Calculated properties

PBE gives Tl₂As₂SnS₆ (space group P3̄) a unit-cell edge length a of 6.766 angstrom, a length of lattice vector c of 7.494 angstrom, a density of 4.861 g/cm3, an avg. NN distance rNN of 2.480 angstrom, a shortest Tl–X distance (X in the first shell) of 3.216 angstrom and a first-shell Tl bond distance (max.) of 3.578 angstrom. Experiment gives it a = 6.68, c = 7.164 Å and a density of 5.24 g/cm³ (erniggliite, X-ray density).
r2SCAN predicts that Ta6NbC7 (space group Immm) (+0.5% biaxial strain in the (001) plane) has a unit-cell edge length a of 3.170 angstrom, a unit-cell parameter b of 4.492 angstrom, a length of lattice vector c of 22.04 angstrom, a density of 13.37 g/cm3, an avg. NN distance rNN of 2.229 angstrom and a shortest C–X distance (X in the first shell) of 2.220 angstrom.
PBE gives hexagonal Mg₂Ni (+2.4% biaxial strain parallel to (112̄0)) a unit-cell edge length a of 5.271 angstrom, a length of lattice vector c of 13.51 angstrom, a density of 3.356 g/cm3, an avg. NN distance rNN of 2.659 angstrom, a shortest Mg–X distance (X in the first shell) of 2.646 angstrom and a first-shell Mg bond distance (max.) of 3.495 angstrom. When unstrained Mg2Ni (Mg2Ni type, P6222) is measured, a = 5.19, c = 13.21 Å and the density is 3.46 g/cm³.
rev-vdW-DF2 gives AuInO₂ (space group P4mm) a unit-cell edge length a of 3.978 angstrom, a length of lattice vector c of 3.567 angstrom, a density of 10.11 g/cm3 and an avg. NN distance rNN of 2.213 angstrom.
PBEsol gives Ag₆SnSb (space group Pmm2) (+2% biaxial strain parallel to (001)) a unit-cell edge length a of 4.844 angstrom, a unit-cell parameter b of 6.078 angstrom, a length of lattice vector c of 5.078 angstrom, a density of 9.860 g/cm3, an avg. NN distance rNN of 2.911 angstrom and a shortest Ag–X distance (X in the first shell) of 2.899 angstrom.
PBEsol predicts that IrCu₂ (space group I4/mmm) has a unit-cell edge length a of 2.634 angstrom, a length of lattice vector c of 10.69 angstrom, a density of 14.30 g/cm3, an avg. NN distance rNN of 2.545 angstrom, a shortest Cu–X distance (X in the first shell) of 2.512 angstrom and a first-shell Cu bond distance (max.) of 2.634 angstrom.
PBEsol gives HoNiSb (space group F4̄3m) a unit-cell edge length a of 6.265 angstrom, a density of 9.327 g/cm3 and an avg. NN distance rNN of 2.713 angstrom. Experiment gives it a = 6.262 Å (powder).
PBE gives ordered PbS₀.₅Se₀.₅ (space group R3̄m) a unit-cell edge length a of 4.321 angstrom, a length of lattice vector c of 21.17 angstrom, a density of 7.644 g/cm3, an avg. NN distance rNN of 3.037 angstrom, a shortest Se–X distance (X in the first shell) of 3.095 angstrom and a first-shell Se bond distance (max.) of 3.095 angstrom.
PBE+D3(BJ) predicts that ordered W₀.₅Mo₀.₅S₂ (space group R3m) (+3% biaxial strain parallel to (0001)) has a unit-cell edge length a of 3.249 angstrom, a length of lattice vector c of 35.53 angstrom, a density of 6.259 g/cm3, an avg. NN distance rNN of 2.424 angstrom, a shortest S–X distance (X in the first shell) of 2.421 angstrom and a first-shell S bond distance (max.) of 2.428 angstrom.
r2SCAN gives TiMoGe₂ (space group P6̄m2) (+0.8% biaxial strain parallel to (0001)) a unit-cell edge length a of 3.066 angstrom, a length of lattice vector c of 7.871 angstrom, a density of 7.492 g/cm3, an avg. NN distance rNN of 2.627 angstrom, a shortest Ge–X distance (X in the first shell) of 2.607 angstrom and a first-shell Ge bond distance (max.) of 3.066 angstrom.
PBE gives ZrTi3O8 (space group P1) a unit-cell edge length a of 4.933 angstrom, a unit-cell parameter b of 4.952 angstrom, a length of lattice vector c of 5.298 angstrom, a density of 4.702 g/cm3 and an avg. NN distance rNN of 1.907 angstrom.
PBE gives Sc₄Mn₄Si₇ (space group Fmmm) a unit-cell edge length a of 5.118 angstrom, a unit-cell parameter b of 18.52 angstrom and a length of lattice vector c of 18.57 angstrom.
PBEsol gives hexagonal vanadium disilicide a unit-cell edge length a of 4.526 angstrom, a length of lattice vector c of 6.319 angstrom, a density of 4.760 g/cm3 and an avg. NN distance rNN of 2.472 angstrom. When it is measured, a = 4.573, c = 6.374 Å (C40, single crystal, single-crystal X-ray diffraction) and the density is 4.63 g/cm³ (C40).
PBEsol gives Cd₃SeTe₂ (space group Cm) (-0.5% axial strain in the [001] direction) a unit-cell edge length a of 14.92 angstrom, a unit-cell parameter b of 4.515 angstrom, a length of lattice vector c of 12.61 angstrom, a density of 5.793 g/cm3, an avg. NN distance rNN of 2.723 angstrom and a shortest Se–X distance (X in the first shell) of 2.641 angstrom.
PBEsol gives Y₃In₂Al₃N₈ (space group Cm) (-1.6% biaxial strain parallel to (001)) a unit-cell edge length a of 20.70 angstrom, a unit-cell parameter b of 3.153 angstrom, a length of lattice vector c of 5.673 angstrom, a density of 6.218 g/cm3, an avg. NN distance rNN of 2.157 angstrom and a shortest N–X distance (X in the first shell) of 2.079 angstrom.
PBE predicts that NiAs-type molybdenum mononitride has a unit-cell edge length a of 2.858 angstrom, a length of lattice vector c of 5.678 angstrom, a density of 9.089 g/cm3, an avg. NN distance rNN of 2.177 angstrom, a shortest N–X distance (X in the first shell) of 2.177 angstrom and a first-shell N bond distance (max.) of 2.177 angstrom. In experiments on MoN (hexagonal), the density is 9.18 g/cm³ (theoretical (full) density).
PBE+U predicts that RbEu₂Nb₃O₁₀ (space group P4/mmm) has a unit-cell edge length a of 3.991 angstrom and a length of lattice vector c of 15.46 angstrom.
PBE predicts that Na₃Co₄Ge₄ (space group I4̄3m) has a unit-cell edge length a of 7.221 angstrom.
PBE gives TiNbRu₄Al₂ (space group P4/mmm) a unit-cell edge length a of 4.340 angstrom, a length of lattice vector c of 6.139 angstrom, a density of 8.604 g/cm3 and an avg. NN distance rNN of 2.654 angstrom.
PBEsol gives Bi₂TaNbO₈ (space group Pm) a unit-cell edge length a of 4.560 angstrom, a unit-cell parameter b of 3.213 angstrom, a length of lattice vector c of 11.40 angstrom, a density of 8.152 g/cm3, an avg. NN distance rNN of 2.046 angstrom and a β (conventional cell) of 90.11 deg.
PBEsol predicts that K2Sn2O3 (space group I213) has a unit-cell edge length a of 8.316 angstrom, a density of 4.200 g/cm3, an avg. NN distance rNN of 2.282 angstrom, a shortest K–X distance (X in the first shell) of 2.818 angstrom and a first-shell K bond distance (max.) of 2.958 angstrom. Experimentally, K2Sn2O3 (rhombohedral, R-3m) has a density of 3.98 g/cm³.
PBEsol gives In₆AlN₃Sb₄ (space group Cm) (P = 0.5 GPa) a unit-cell edge length a of 6.942 angstrom, a unit-cell parameter b of 4.003 angstrom, a length of lattice vector c of 24.62 angstrom, a density of 6.070 g/cm3, an avg. NN distance rNN of 2.393 angstrom and a mean distance between the nitrogen site and the 4 closest atoms of 2.306 angstrom.
PBEsol predicts that Fe2InO4 (space group R-3m) (-3% biaxial strain in the (0001) plane) has a unit-cell edge length a of 3.267 angstrom, a length of lattice vector c of 26.12 angstrom, a density of 5.995 g/cm3, an avg. NN distance rNN of 1.967 angstrom, a shortest Fe–X distance (X in the first shell) of 1.900 angstrom and a first-shell Fe bond distance (max.) of 2.289 angstrom. Measurements on unstrained Fe2InO4 ((1,1)-type, R-3m) find a = 3.339 Å.
PBEsol predicts that SiCO₄ (space group Cc) has a unit-cell edge length a of 7.915 angstrom, a unit-cell parameter b of 4.329 angstrom, a length of lattice vector c of 7.981 angstrom, a density of 2.755 g/cm3, an avg. NN distance rNN of 1.416 angstrom and a β (conventional cell) of 113.4 deg.